Calculated properties

When 2H β-gallium(II) selenide is calculated with PET-OMat-S+D3(BJ) (machine-learned potential), the volume is 24.6 Å³ per atom. As measured, it has a volume of 24.13 Å³/atom (diffraction).

We ran DFT (r2SCAN) on tetragonal P2 Sr1 Zn2 (space group I4/mmm) and found that its volume is 20.0 Å³ per atom.

When tetragonal W₂B (ditungsten boride) (space group I4/mcm) (under biaxial strain of -0.75% in the (110) plane) is calculated with OFR2, the volume is 12.1 Å³ per atom. In experiments on unstrained W2B (I4/mcm), the volume is 12.26 Å³/atom (diffraction).

When La4Au2O (space group I4/mmm) is calculated with DFT (r2SCAN), the volume is 27.1 Å³ per atom.

When GaAl3N3P (space group Amm2) (-1% uniaxial strain along [010]) is calculated with mBEEF, the volume is 12.5 Å³ per atom.

When tetragonal Li1 Lu1 S2 (space group I4₁/amd) is calculated with DFT (PBEsol), the volume is 18.8 Å³ per atom.

We ran DFT (PBEsol) on rhombohedral Li3 S3 Se1 V1 (space group R3m) and found that its volume is 26.2 Å³ per atom.

When Ti4In3 (space group P6/mmm) is calculated with DFT (r2SCAN), the volume is 19.0 Å³ per atom.